Simulation summary

CoCu8 (I4/mmm, #139), lattice fixed to that of CoNi8; DFT-r2SCAN; density of states within about 0.2 eV of the Fermi level: 0.319 states/eV per atom; spin polarisation near the Fermi level: -11.25 %; largest spin moment on one atom: 1.738 μB
CsKNa2S2 (P4mm, #99); PBEsol+D3(BJ) (remark: doubtful: it includes the strain energy of another functional's geometry); energy of formation: -1.22 eV/atom
CaZr2SeO8 (Cmmm, #65), lattice fixed to that of CaZr2TeO8; DFT-PBEsol (remark: without LO-TO splitting); top optical phonon: 710 cm-1
Zn3Pb3Se5Te (P3m1, #156); TASK; mean electron mass: 1.01 m_e
CrRh2Sn (I4/mmm, #139); DFT-PBEsol; net moment: 0.00 μB/atom
Sn2S3Se (P-1); rVV10 (remark: without LO-TO splitting); top optical phonon: 301 cm-1
AgAlSnTe4 (I-4); DFT-r2SCAN (remark: without LO-TO splitting); top optical phonon: 311 cm-1
W3Ge5As (C2, #5); optPBE-vdW; energy of formation: 0.30 eV/atom
InSe (I4/mcm, #140); N12; volume: 27.3 Å³/atom
trigonal Se, (0001) biaxial strain, ε = -1%; rev-vdW-DF2 (remark: doubtful: two programs disagree under rev-vdW-DF2); calculated smallest direct gap: 0.524 eV; vs experiment: unstrained Se (P3221): smallest direct gap 1.95 eV (at an unstated temperature)
W2Si3C5 (P3m1); MACE-MPA-0 (machine-learned potential); energy of formation: 0.09 eV/atom
NaSc2NbO6 (R3, #146); MACE-MPA-0 (machine-learned potential); energy of formation: -3.10 eV/atom
PtNi2Pb (I-4m2, #119); DFT-PBEsol; bulk modulus: 181 GPa
Zr6ZnAg (Pm-3, #200); DFT-PBEsol; lowest optical phonon at the zone centre (negative if imaginary): 99.88 cm⁻¹; electron-phonon coupling constant λ: 0.921; electrons' mean free path at 300 K: 2.275 nm
InPO4 (Cmmm, #65); DFT-PBEsol (remark: doubtful); mean electronic relative permittivity: 4.391; long-wavelength refractive index (mean over directions): 2.096; vs experiment: InPO4 (orthorhombic, Cmcm): refractive index 1.618 (middle principal value)
RbNaCdS2 (I-4m2, #119); PET-OMat-S (machine-learned potential) (remark: without LO-TO splitting); top optical phonon: 277 cm-1